Simulation summary

In experiments on BaZr0.5Sn0.5O3 (alloy, Pm-3m), the band gap is 4.2 eV (UV-vis diffuse reflectance at room temperature). At the HSE06 level, Ba2ZrSnO6 (Fm-3m) shows a calculated least direct gap of 5.89 eV.

At the r²SCAN+rVV10 level, orthorhombic GaBe4AsTe4 (Imm2) shows a volume of 22 Å³/atom.

At the VASP (PBEsol with hybrid band edges) level, silicon (dopant: gallium, concentration: 10^19.85 atoms/cm³, growth temperature: 900 °C) shows a log10 of the holes per cm³ of 19.85, an acceptor level of 0.0431 eV and a supersaturation of 0.179 eV.

At the r2SCAN level, rhombohedral Ca3O4H2 (R-3m) shows an electronic permittivity by r2SCAN of 3.06.